DFT results

[MACE-MPA-0+D3(BJ) (machine-learned potential)] HgBr (I4/mmm), +1.6% uniaxial strain along [100]: total energy per atom referenced to zero strain = 0.176 meV atom⁻¹, stress along the uniaxial loading direction (positive for tension) = 0.111 GPa
[GGA-PBEsol] hcp cadmium metal, biaxial ε∥ = -3%, (0001) plane (remark: doubtful: the k-mesh, or the interpolation on it, may be too coarse): density of states N(E) averaged over approximately EF ± 0.2 eV = 0.198 states/eV per atom, average Fermi velocity = 15.12 10⁵ m/s, total energy per atom referenced to zero strain = 28.47 meV atom⁻¹, average in-plane stress (σxx + σyy)/2 (tensile > 0) = -7.633 GPa
[CHGNet 0.3.0 (machine-learned potential)] CoCO3 (R-3c), -1.5% uniaxial strain along [0001] (remark: without LO-TO splitting): highest-frequency Γ mode without LO–TO splitting = 1086 cm^-1
[r²SCAN] selenium (Pm-3m, no. 221): volume = 22.2 Å³ per atom [expt.: Se (P21/c): volume = 29.81 Å³/atom (299 K, diffraction)]
[PET-OMat-S (machine-learned potential)] Al2SbAs (R3m, no. 160), biaxial ε∥ = -1.6%, (0001) plane: volume = 26.2 Å³ per atom
[GGA-PBE] bcc gold: volume = 17.9 Å³ per atom [expt.: Au (Fm-3m): volume = 16.96 Å³/atom (diffraction)]
[HSE] Sn2S2TeSe (P3m1, no. 156): theoretical Eg = 0.00 eV
[PET-OMAD-S (machine-learned potential)] Al2PAs (Pmn2_1, no. 31), under biaxial strain of +1.6% in the (001) plane, other dimensions fixed: total energy per atom referenced to zero strain = 6.112 meV atom⁻¹, average in-plane stress (σxx + σyy)/2 (tensile > 0) = 2.746 GPa
[GGA-PBEsol] Sc2InGaS6 (Cm, no. 8): crystal density = 3.676 g/cm^3, nearest-neighbor distance averaged over all atoms = 2.396 angstrom, lattice parameter a = 13.09 angstrom, lattice constant b = 3.747 angstrom, cell parameter along the c axis = 9.031 angstrom, conventional-cell β = 107.7 degrees
[GGA-PBEsol] K2BiSbTe4 (P-1), on the lattice of Tl2BiSbTe4: theoretical Eg = 0.75 eV
[GGA-PBE] TaVSe2Te2 (P-6m2), on the lattice of TaNbSe2Te2: theoretical Eg = 0.00 eV
[GGA-PBE] La5Ni3In2 (I2_13, no. 199): total magnetic moment per atom = 0.00 μ_B/atom
[revTPSS] Ti8Si5Ge3 (Cm, no. 8), external pressure of 8 GPa: density of states N(E) averaged over approximately EF ± 0.4 eV = 0.523 states/eV per atom
[GFN1-xTB (tight binding)] Ga3AlO6 (Cm, no. 8), [010] axis strained uniaxially by -1%: volume = 11.0 Å³ per atom
[PW91] hexagonal La2O3 (P-3m1), +2% biaxial strain in the (0001) plane: volume = 17.0 Å³ per atom [expt.: unstrained La2O3 (Ia-3): volume = 18.62 Å³/atom (diffraction)]
[GW (G₀W₀@PBE)] InAlPAs (Pmm2, no. 25), under biaxial strain of +1.5% in the (001) plane, other dimensions fixed: theoretical Eg = 1.58 eV
[HSE06@PBE] BaPbOS (R3m), +2% uniaxial strain along [0001]: theoretical smallest valence-to-conduction band gap at the same k-point = 2.776 eV
[GGA-PBE] Mo4GaSe8 (F-43m), +0.8% biaxial strain in the (001) plane (remark: doubtful: the smearing may have much effect on the result): spin polarization near the Fermi level = -29.92 %, maximum spin magnetic moment on a single atom = 0.237 Bohr magnetons
[GGA-PBEsol] BaPb3S2Se2 (R-3m, no. 166): volume = 28.6 Å³ per atom
[SevenNet-l3i5+D3(BJ) (machine-learned potential)] Li2GaAlGe2 (R3m, no. 160), applied [11-20]–[0001] shear of +5.4%: lowest optical-branch frequency at the BZ center (negative for an imaginary mode) = 70.20 cm^-1
[r²SCAN] RbKV2F8 (Pmmn): maximum spin magnetic moment on a single atom = 1.850 Bohr magnetons
[GGA-PBE] α-BFO: volume = 12.8 Å³ per atom [expt.: volume = 12.48 Å³/atom (diffraction)]
[PBEsol+D3(BJ)] SnSiO4 (C2, no. 5), external pressure of 1.5 GPa: theoretical smallest valence-to-conduction band gap at the same k-point = 2.893 eV
[r²SCAN] In4PAsSb2 (Ama2) (remark: doubtful: it includes the strain energy of another functional's geometry): ΔEf = -0.28 eV/atom